Formula & Symmetry & Functional & Result & measured \\
\hline
Mn2Pd7I & I4/mmm & DFT-r2SCAN & compression modulus 49 GPa & - \\
TaW2Si6 & C222 & r2SCAN+rVV10 & shear elastic modulus 172 GPa; Young's modulus (Y) 411 GPa & - \\
HfGa & Pnma & DFT-r2SCAN & average volume per atom 18.5 Å3/atom & HfGa (Pbcm): volume = 18.35 Å³/atom (diffraction) \\
Ru2B & P6_3/mmc & DFT-r2SCAN & density 10.45 g cm⁻³; energy relative to the most stable decomposition products 60 meV/atom; atomization energy per atom 6.44 eV/atom; density of states at the Fermi energy 0.46 per eV per atom & - \\